First-principles data

Calculations on TbInO3 (space group P63cm) with MS2 yield a length of lattice vector a of 6.302 Å and a c-axis length of 12.228 Å. As measured, it has a = 6.319, c = 12.295 Å (hexagonal YMnO3 type). With rVV10, we obtain for Heusler Pd2HfAl (space group Fm-3m) a heat of formation of -0.78 eV atom⁻¹. Calculations on SbO$_2$ (space group Pna2$_1$, orthorhombic) with optB88-vdW yield a length of lattice vector a of 5.524 Å, a cell parameter along the b axis of 4.882 Å and a c-axis length of 11.904 Å. In experiments on it, a = 5.436, b = 4.81, c = 11.76 Å (diffraction, on the paper's own axes). With RPBE, we obtain for rhombohedral B$_4$C a heat of formation of -0.02 eV atom⁻¹. In the lab, B4C (R-3m) shows a formation enthalpy of -71.1 kJ/mol (298.15 K). With r2SCAN meta-GGA, we obtain for skutterudite CoAs$_3$ a V/N of 17.2 A^3/atom. In the lab, CoAs3 (Im-3) shows a volume of 17.20 Å³/atom (diffraction). With vdW-DF2, we obtain for PtAs2 (space group Pa-3) a heat of formation of -0.37 eV atom⁻¹. When PtAs2 (Pa-3) is measured, the formation enthalpy is -175.7 kJ/mol, or -0.6071 eV/atom (powder, 298 K, torsion effusion decomposition pressures). With r2SCAN meta-GGA, we obtain for Pb$_7$Bi$_4$Se$_{13}$ (space group C2/m, monoclinic) a heat of formation of -0.57 eV atom⁻¹. With MS2, we obtain for filled skutterudite CeFe₄P₁₂ a heat of formation of -0.63 eV atom⁻¹. Calculations on zinc-blende BP (space group F$\bar{4}$3m, cubic) with r2SCANh yield a bulk modulus B$_0$ of 173 GPa. As measured, BP (F-43m) has a bulk modulus of 170 GPa (zincblende). Calculations on BaZnF$_4$ (space group Cmc2$_1$, orthorhombic) with revTPSS yield a length of lattice vector a of 4.202 Å, a cell parameter along the b axis of 14.707 Å and a c-axis length of 5.888 Å. As measured, it has a = 4.191, b = 14.513, c = 5.836 Å (10 K, diffraction, on the paper's own axes). With HSEsol, we obtain for Fe2P-type Pt$_2$Ge a V/N of 14.9 A^3/atom. With revPBE, we obtain for CuSe$_3$Br (space group Pmna, orthorhombic) (remark: it relaxed far from the starting structure) a shear modulus (isotropic average) of 6.45 GPa, a Young's modulus of a randomly oriented polycrystal of 16.6 GPa, an isotropic transverse contraction ratio of 0.285, a stiffness matrix element C11 of 56.7 GPa, a stiffness matrix element C12 of 7.0 GPa and a stiffness matrix element C13 of 11.1 GPa. With PET-OMat, Reuss's bound at 300 K, on a structure that the potential relaxed and DFT didn't, we obtain for C15 GdAl$_2$ a bulk modulus B$_0$ of 71 GPa. As measured, it has a bulk modulus of 80 GPa. Calculations on CrB-type ScSi with optB88-vdW yield a length of lattice vector a of 3.991 Å, a cell parameter along the b axis of 9.890 Å and a c-axis length of 3.669 Å. In experiments on it, a = 3.988, b = 9.882, c = 3.659 Å (powder, experimental cell quoted from ICSD 42946, on the paper's own axes). Calculations on Ba(IO$_3$)$_2$·H$_2$O (space group C2/c, monoclinic) with HSE06 hybrid DFT yield a theoretical energy gap of 5.32 eV. With r2SCAN meta-GGA, we obtain for B32 LiIn a shear modulus (isotropic average) of 19.8 GPa, a Young's modulus of a randomly oriented polycrystal of 50.9 GPa, an isotropic transverse contraction ratio of 0.285, a stiffness matrix element C11 of 49.3 GPa, a stiffness matrix element C12 of 34.6 GPa and a stiffness matrix element C13 of 34.6 GPa. As measured, it has a C11 of 56 GPa and a C12 of 41.69 GPa (single crystal, 293 K, ultrasonic). With rev-vdW-DF2, we obtain for rock-salt YbTe a stiffness matrix element C33 of 113 GPa, a stiffness matrix element C44 of 19.5 GPa and a stiffness matrix element C66 of 19.5 GPa. With DFT (PBE), we obtain for marcasite RuP$_2$ a length of lattice vector a of 5.141 Å, a cell parameter along the b axis of 5.921 Å and a c-axis length of 2.900 Å. Experimentally, it has a = 5.117, b = 5.891, c = 2.871 Å (diffraction, on the paper's own axes). Calculations on Ba2TiGe2O8 (space group Cmm2) with BLYP yield a heat of formation of -2.55 eV atom⁻¹. With r2SCAN+D3, we obtain for zinc-blende InP (space group F-43m) a static dielectric constant of 12.5. Measurements on it find a static permittivity of 12.35 (cubic). Calculations on Re$_4$Si$_7$ (space group Cm, monoclinic) with vdW-DF2 yield a V/N of 14.9 A^3/atom. With r2SCAN meta-GGA, we obtain for cubic BAs (space group F$\bar{4}$3m, cubic) an optical permittivity ε$_{opt}$ of 9.30. Calculations on KZn₄(BO₃)₃ (space group P2/c, no. 13) with r2SCAN+D3 yield a theoretical E$_g$ (direct) of 3.46 eV. Calculations on wurtzite GaN (space group P63mc) with RPBE yield an optical permittivity ε$_{opt}$ of 6.12. As measured, GaN (P63mc) has an electronic permittivity of 5.35 (hexagonal, 298 K). With HSE06+D3, we obtain for NaBa$_4$Sb$_3$O$_{12}$ (space group Im$\bar{3}$m, cubic) a heat of formation of -2.33 eV atom⁻¹. Calculations on NbN (space group Fm-3m) with BLYP yield a bulk modulus B$_0$ of 279 GPa. Experimentally, it has a bulk modulus of 348 GPa. With MS2, we obtain for otavite (CdCO$_3$) (space group R$\bar{3}$c, rhombohedral) a V/N of 11.5 A^3/atom. In the lab, it shows a volume of 11.39 Å³/atom (diffraction). With vdW-DF-cx, we obtain for UN (space group Fm-3m) a length of lattice vector a of 4.826 Å. When UN (Fm-3m) is measured, a = 4.889 Å (face-centred cubic). Calculations on Na$_2$Ga$_2$GeS$_6$ (space group Fdd2, orthorhombic) with PBE0 yield a theoretical E$_g$ (direct) of 4.57 eV. Experiment gives it a band gap of 3.1 eV (orthorhombic). With HSE06+D3, we obtain for CsH$_2$PO$_4$ (space group P2$_1$/m, monoclinic) a T$_D$ of 254 K. With r2SCANh, we obtain for FeOCl (space group Pmmn, orthorhombic) (at the r2SCAN+U+rVV10 geometry) a theoretical energy gap of 2.52 eV. When FeOCl (Pmmn) is measured, the band gap is 1.9 eV. With SCAN, we obtain for 3R-ZrCl$_2$ a length of lattice vector a of 3.398 Å and a c-axis length of 19.883 Å. As measured, it has a = 3.382, c = 19.38 Å (diffraction).